DFT results

- YCu₁₁Zn in P1̄, #2: r2SCAN a-axis length 4.786 angstrom, cell length b 6.374 angstrom, c 6.459 angstrom
- powellite (calcium molybdate): LDA computed Eg^dir 3.319 eV [measured: band gap = 3.79 eV (tetragonal scheelite, powder, UV-vis diffuse reflectance)]
- BaCoO₃ (barium cobaltite) in Cmcm, #63, (1 0 0) slab, slab thickness = 8.5 Å: r2SCAN workfunction 4.78 eV
- RuCo₂Al₃ in P4/mmm, #123: HSE12 computed E_gap 0.00 eV
- Nb₂RhS₆ in C2/m, #12, nanosheet, 1 layer thick: HSE06+D3(BJ) (remark: doubtful) workfunction 6.30 eV
- H₄MnPO₅F in P1̄, #2, V_H⁰ defect (site 3 of 4), calculated in a cell of 24 atoms: r²SCAN+rVV10 mean outward displacement of first-shell atoms from the defect site 0.185 angstrom, maximum host-atom displacement 0.364 angstrom
- Sc₂Cu₂Sn in Cmmm, #65: PBEsol formation enthalpy -0.47 eV per atom
- Pd₇Au in Fm3̄m, #225, Ni_Pd defect (next to 2 Au and 10 Pd), 1-in-28 replacement: rev-vdW-DF2 average DOS within approximately ±0.4 eV of the Fermi level 1.520 states/eV per atom, spin polarization P close to the Fermi level -12.09 %, highest spin magnetic moment among all atomic sites 0.910 μ_B
- Mg2Zn3S4Se in I-4m2: PET-MAD-S 1.6 (machine-learned potential) lowest optical-branch frequency at the BZ center (negative for an imaginary mode) 59.99 cm⁻¹
- Pd₂AsTe in P2₁/c, #14, (0 0 1) slab, slab thickness = 8.6 Å: r2SCAN surface energy σ 0.75 J/m2
- rock-salt chromium nitride in Fm3̄m, #225: HSE06 (remark: not the ground state) highest spin magnetic moment among all atomic sites 2.881 μ_B [measured: ordered moment = 2.4 μB (for Cr, in the orthorhombic phase below the Néel point, by neutron diffraction)]
- Ti₃Ni₂Au₃ in P6̄2m, #189, Sc_Ti defect, 1-in-9 replacement: PBEsol (remark: doubtful: the average over energy may be far from the value at the Fermi level itself, and can even change the other way) average DOS within approximately ±0.4 eV of the Fermi level 0.833 states/eV per atom